Computed values

Q: What does PBEsol give for BaYZn2Ge2 (P63/mmc, hexagonal)?
A: The density of states within about 0.4 eV of the Fermi level is 0.528 states/eV per atom.

Task: estimate the HSE06 result for the (010) facet of Sr2Bi2O2S3 (C2/m, monoclinic) (d_slab = 7.9 Å).
Answer: ionization energy 5.06 eV

Q: What does r2SCAN+SOC give for the (110) facet of Mg2PdBi (P4/mmm, tetragonal) (d_slab = 4.6 Å)?
A: The surface energy is 0.65 J/m2.

Task: estimate the LDA result for the (10-11) facet of YAgSSe (R-3m, rhombohedral) (d_slab = 11.2 Å).
Answer: electron affinity 4.12 eV

Q: What does r²SCAN give for S substituting for O in K5PtAuO2 (P4/mmm) (12.5% S)?
A: The calculated gap between filled and empty levels is 0.095 eV.

Task: estimate the PBEsol result for Ru4Ir4Co (I4/mmm, tetragonal).
Answer: density of states within about 0.4 eV of the Fermi level 0.981 states/eV per atom

Task: estimate the PBEsol result for a neutral missing Si atom (site 1 of 2) in Fe2AlSi (Pm-3m, cubic) (simulation box of 32 atoms).
Answer: density of states within about 0.4 eV of the Fermi level 0.777 states/eV per atom, spin polarisation near the Fermi level -41.04 %, net spin moment of the cell 7.675 μB and largest spin moment on one atom 0.963 μB

Task: estimate the HSE06 result for Nb2AsP (Pc, monoclinic) (remark: doubtful).
Answer: calculated gap between filled and empty levels 0.312 eV

Task: estimate the LDA result for a neutral native Cs interstitial in Cs2Te3 (Immm, orthorhombic) (cesium-rich, 35 atoms/cell) (remark: doubtful: it includes the strain energy of another functional's geometry).
Answer: defect formation energy -0.31 eV

Q: What does HISS+SOC give for the (100) facet of LuAu3 (Pmmn, orthorhombic) (d_slab = 9.8 Å)?
A: The work function is 4.37 eV.

Q: What does HSE06 give for Cu3AsS4 (Fmm2, orthorhombic)?
A: The calculated band gap is 0.79 eV.
In the lab, Cu3AsS4 (Pmn21) shows a band gap of 1.24 eV.

Q: What does BEEF-vdW give for the (100) facet of Cd5S2Se3 (Imm2, orthorhombic) (d_slab = 4.2 Å)?
A: The ionization energy is 6.08 eV.

Q: What does HSE06 give for tetragonal strontium cobalt tungstate (remark: not the ground state)?
A: The calculated band gap is 2.46 eV.

Q: What does HSE06 give for a Br substitutional on S (next to 3 Cd and 3 Pb) in Pb2CdS3 (P-3m1, trigonal) (substitution level 1/27) (remark: doubtful: it includes the strain energy of another functional's geometry)?
A: The substitution energy is 0.41 eV.

Q: What does WC give for Ba2CoSi2O7 (P-421m, tetragonal) (remark: doubtful)?
A: The calculated widest gap near the Fermi level is 0.531 eV.

Task: estimate the HSE06 result for a thin (100)-oriented layer of Fe10Si (film thickness ~10 Å).
Answer: density of states within about 0.2 eV of the Fermi level 0.249 states/eV per atom, spin polarisation near the Fermi level -15.14 % and largest spin moment on one atom 3.266 μB